Compound & Symmetry & Theory & Average volume per atom [Å3/atom] & experiment \\
\hline
PbTi$_2$O$_6$ & C2/m, #12 & r2SCAN & 12.1 & - \\
ZrSb2H & R3m & optB86b-vdW & 20.9 & - \\
CaAcPt4 & F-43m & r2SCAN & 19.9 & - \\
Hf$_2$Ni$_3$As$_3$ & Pnma, #62 & r2SCAN & 15.1 & - \\
PdInSn$_2$ & Cmce, #64 & r²SCAN+rVV10 & 22.2 & - \\
scandium(III) telluride (Sc$_2$Te$_3$) & C2/m, #12 & r²SCAN+rVV10 & 29.7 & Sc2Te3 (Fddd): volume 29.41 Å³/atom (298 K, diffraction) \\
Sb$_4$Te$_3$S$_3$ & R3m, #160 & HSE06+D3 & 26.4 & - \\
Ba$_2$ZnAs$_2$ & Ibam, #72 & HSE06 & 30.8 & volume 30.14 Å³/atom (200 K, diffraction) \\
Zr2TiN2 & C2/m & r2SCAN & 13.5 & - \\
Pb$_2$AsI & R-3m, #166 & r²SCAN+rVV10 & 32.6 & - \\
La$_2$SnSe & I4$_1$/amd, #141 & HSE06 & 32.0 & - \\
bismuth tungstate (Bi$_2$WO$_6$) & Aea2, #41 & HSE06 & 14.1 & Bi2WO6 (Pca21): volume 13.53 Å³/atom (296 K, diffraction) \\
TiNb2C2 & C2/c & r2SCAN & 12.9 & - \\
DyCd2 & P6/mmm & r2SCAN & 24.0 & - \\
KAlTe$_2$ & I4/mcm, #140 & r²SCAN+rVV10 & 31.7 & - \\
TaW2 & I4/mmm & r2SCAN & 16.5 & - \\